GeSiO4 [P21]; GGA-PBEsol; avg. distance from Ge to its 5 NNs: 2.021 Å
Mo₄S₃Se₅ [P3m1], Sb_S center (site 3 of 3), 1 in 9; PET-MAD-S 1.6+D3(BJ) (machine-learned potential); substitution energy E_sub: 1.91 eV
BiSbTe3 [R3m], sheet, 3 layers; PBE+D3(BJ) (remark: doubtful); electron affinity χ: 4.45 eV
ThNi [Pnma], (100) surface, 20.8 Å film; GGA-PBEsol; WF: 2.80 eV
TiWC [P3m1], Wᵢ (q = 0) center, 27-atom cell, from the pure elements; PET-MAD-S 1.6 (machine-learned potential); formation energy E_f: 8.24 eV
TiTaSi₄ [F222]; LDA; DOS within ~0.2 eV of EF: 0.262 states/eV per atom
gallium nitride, (101̄0)-oriented film, about 14 Å thick, with Al for the outermost Ga; PBE+D3; calculated minimum direct energy gap: 1.905 eV
W₂CSi [P6̄m2]; GGA-PBEsol; bulk elastic modulus: 301 GPa
(112̄0) GeSnPCl surface [R3m], 3.9 Å film; GGA-PBEsol; calculated minimum direct energy gap: 1.226 eV
(100) orthorhombic magnesium germanium nitride surface, 5.5 Å film; LDA; ionization energy: 5.04 eV
NiCu₂Al [F4̄3m]; SevenNet-0 (machine-learned potential); lowest zone-centre optic mode frequency (negative when imaginary): 144.9 cm⁻¹
Pb₂Sn₂Se₃S, nanosheet; GGA-PBEsol; average two-dimensional elastic modulus E2D: 52.31 N/m
WRe₂S₆, nanosheet; GGA-PBEsol; WF: 4.20 eV
MgZnO₂ [R3̄m], Va_O (q = 0) center, 52-atom cell, from the pure elements; r²SCAN; formation energy E_f: 5.67 eV
hexagonal Laves phase CaMg₂; r²SCAN; unit cell dimension a: 6.272 Å; c lattice constant: 9.956 Å; vs measured: a = 6.22, c = 10.1 Å (MgZn2 type (C14))
Li₂TaNbO₆ [R3]; WC; volume per atom: 11.2 Å³ per atom
Mg₂Hg₂SeTe₃ [Pmm2]; GGA-PBE; volume per atom: 33.8 Å³ per atom
As₂Se₂S [C2/m]; PBE+D3(BJ); calculated energy band gap: 0.57 eV; vs measured: As2Se2S (amorphous): optical gap = 1.62 eV (298 K, glass; edge at 15% transmission, 0.178 cm thick (absorption about 8 cm-1), optical transmission)
beta-copper aluminum oxide; rigid-ion Morse (force field) (remark: doubtful: it relaxed to a cell whose proportions differ from the given one's by over 8%); volume per atom: 9.2 Å³ per atom; vs measured: CuAlO2 (R-3m): volume = 10.04 Å³/atom (diffraction)
(110) ZrTi₂N₃ surface [I4/mmm], 8.7 Å film; GGA-PBE (remark: doubtful: it includes the strain energy of another functional's geometry); surface energy σ: 1.22 J m-2
SnGeTe₂ [Pm]; GGA-PBE (remark: doubtful: it includes the strain energy of another functional's geometry); formation energy referenced to the R3m phases of GeTe and SnTe: 20.32 meV atom⁻¹
(100) AuTlSe₂ surface [I4̄m2], 3.7 Å film; LDA; DOS within ~0.2 eV of EF: 1.141 states/eV per atom
InGaC₃N₆ [R3c]; r²SCAN; hole effective mass (harmonic mean over directions): 1.926 m_0
InAlS₃ [R3c], Ge_In center, 1 in 6; GGA-PBE; calculated widest band gap in the vicinity of the Fermi level: 0.667 eV; calculated energy gap between occupied and unoccupied states: 0.000 eV
GeSi₂N₄ [P2₁/m], O_N center (site 2 of 4), 1 in 16; GGA-PBEsol; unit cell dimension a: 7.861 Å; b-axis length: 2.959 Å; c lattice constant: 7.824 Å; mean dopant-site bond length (CN = 3): 1.892 Å; atomic volume change ΔΩ/Ω0: 2.096 %
Al₂PAs [R3m], Pb_Al center (next to 3 As and 1 P), under -1% of biaxial strain in the (0001) plane ({111} on the underlying cubic axes), 1 in 14; GGA-PBE (remark: doubtful: the moment doesn't fit the electron count, so bands are partly filled on this k-mesh); total spin moment per cell: 0.546 μ_B; largest atomic spin magnetic moment: 0.129 μ_B
In3GaP2As2 [Amm2], neutral Ga-on-In antisite (site 2 of 2), 32-atom cell, from the pure elements; PET-OMat-S (machine-learned potential); formation energy E_f: -0.20 eV
HfTiN2 [Pmmn], (010) surface, 6.6 Å film; r²SCAN; nearest-neighbor distance averaged over all atoms: 2.124 Å; film thickness (nucleus to nucleus): 4.523 Å; shortest interatomic distance d_min: 2.009 Å
(010) InGa₂Al₂As₅ surface [Cm], 4.1 Å film; GGA-PBE; ionization energy: 5.36 eV
alpha-quartz-type gallium arsenate [P3₁21]; r²SCAN; ΔEf: -1.67 eV per atom; vs measured: formation enthalpy = -1.739 eV/atom (298 K)
AuAlGa [F-43m], (110) surface, 6.4 Å film; WC; calculated energy band gap: 0.00 eV
(001) CsSbO₂ surface [C2/c], 9.4 Å film; BLYP+D3; surface energy σ: 0.39 J m-2